How well do first-principles methods describe oP10-CrB4?

Bulk modulus: lab: 232 GPa | calculated: HSE06 hybrid DFT 300 GPa; r2SCAN meta-GGA 282 GPa; DFT (PBEsol) 284.5 GPa; PET-OMAD-S (machine-learned potential) 263.4 GPa; DFT (PBE) 270 GPa; the RPA on the bulk modulus (on r2SCAN's orbitals) 253 GPa; MACE-MPA-0 (machine-learned potential) 327.6 GPa; r2SCAN+rVV10 285 GPa
Density: lab: 4.25 g/cm³ (theoretical density) | calculated: r2SCAN meta-GGA 4.34 g/cm³; DFT (PBEsol) 4.383 g/cm³; revTPSS 4.38 g/cm³; r2SCAN+rVV10 4.35 g/cm³; DFT (PBE) 4.3 g/cm³